Within PET-MAD-S 1.6 (machine-learned potential), BaPbF6 (R-3) is found to have a V/N of 15.1 Å³/atom. In experiments on BaPbF6 (R-3m), the volume is 15.08 Å³/atom (diffraction).
Within DFT (r2SCAN), monoclinic V10Mn (C2/m) is found to have a V/N of 12.9 Å³/atom.
Within DFT (PBEsol), Cd4MgZnS6 (P1) is found to have a V/N of 23.4 Å³/atom.
monoclinic Nb2WSiGe5 (C2) was studied in DFT (PBEsol), where its V/N equals 15.3 Å³/atom.
Within BEEF-vdW, monoclinic Ba2MgAgAl4 (C2/m) is found to have a V/N of 28.6 Å³/atom.
orthorhombic ordered PbTi0.5Zr0.5O3 (Pmm2) was studied in DFT (r2SCAN), where its V/N equals 13.8 Å³/atom.
perovskite gadolinium manganite was studied in PET-OMat-S (machine-learned potential) (remark: not the ground state), where its V/N equals 12.0 Å³/atom. Experimentally, it has a volume of 11.59 Å³/atom (diffraction).
Within hybrid DFT (HSE06), MgZn3Se3Te (P3m1) is found to have a V/N of 25.4 Å³/atom.
Within DFT (PBEsol), Co3Ga (I4/mmm) is found to have a V/N of 11.0 Å³/atom.
orthorhombic NbV2W9 (Immm) was studied in hybrid DFT (HSE06), where its V/N equals 15.5 Å³/atom.
tetragonal USbAs (P4/nmm) was studied in PET-OMat-S (machine-learned potential), where its V/N equals 24.2 Å³/atom. Experimentally, USbAs (P4/nmm) has a volume of 24.32 Å³/atom (diffraction).
Within r2SCAN+SOC, tetragonal Ir2PdSi2 (P4/mbm) is found to have a V/N of 13.7 Å³/atom.
monoclinic ordered SrPb2Te0.5Se2.5 (C2) was studied in DFT (r2SCAN), where its V/N equals 31.0 Å³/atom.
tetragonal niobium(IV) fluoride (I4/mmm) was studied in r2SCAN+rVV10, where its V/N equals 12.9 Å³/atom.
Within DFT (r2SCAN), orthorhombic SrWO3 (Imma) (remark: doubtful) is found to have a V/N of 12.7 Å³/atom.
Within DFT (PBEsol), MnCoCuAl (F-43m) is found to have a V/N of 11.8 Å³/atom.
Within DFT (r2SCAN), CuAl2-type iron digermanide is found to have a V/N of 14.4 Å³/atom.
Within PET-OMAD-S (machine-learned potential), tetragonal Tl2CdGeSe4 (I-42m) is found to have a V/N of 26.3 Å³/atom.
monoclinic ordered Cd0.8Zn0.2Te (Cm) was studied in DFT (PBEsol), where its V/N equals 32.8 Å³/atom.
tetragonal ZrTa2Al4 (I4/mmm) was studied in DFT (PBEsol), where its V/N equals 17.2 Å³/atom.
NiAu4 (I4/m) was studied in DFT (r2SCAN), where its V/N equals 16.2 Å³/atom.
Al2InSi3C3N3 (P31m) was studied in PBE0, where its V/N equals 11.0 Å³/atom.
cubic K2MnH6 (Fm-3m) was studied in DFT (r2SCAN), where its V/N equals 15.0 Å³/atom.
tetragonal Rb2HgO2 (I4/mmm) was studied in r2SCAN+D4, where its V/N equals 24.1 Å³/atom. When it is measured, the volume is 24.20 Å³/atom (diffraction).
Within rev-vdW-DF2, Cu (R-3m) is found to have a V/N of 11.9 Å³/atom. In the lab, Cu (Fm-3m) shows a volume of 11.81 Å³/atom (diffraction).
Within hybrid DFT (HSE06), rhombohedral CdAlSbS (R3m) is found to have a V/N of 27.3 Å³/atom.
Within MACE-MPA-0 (machine-learned potential), monoclinic Ru3CoNi2 (Cm) is found to have a V/N of 12.5 Å³/atom.
alpha-zirconium chloronitride was studied in CHGNet 0.3.0+D3(BJ) (machine-learned potential), where its V/N equals 19.8 Å³/atom. In the lab, ZrNCl (R-3m) shows a volume of 17.29 Å³/atom (diffraction).
Within r2SCAN+rVV10, tetragonal Pt2Ni3Al5 (P4/mmm) is found to have a V/N of 12.7 Å³/atom.
Within DFT (r2SCAN), orthorhombic TaTiNbMo5 (Fmm2) is found to have a V/N of 16.1 Å³/atom.
Within AM05, monoclinic CsI2 (C2/m) is found to have a V/N of 59.3 Å³/atom.
orthorhombic CaO3 (Aea2) was studied in hybrid DFT (HSE06), where its V/N equals 12.3 Å³/atom.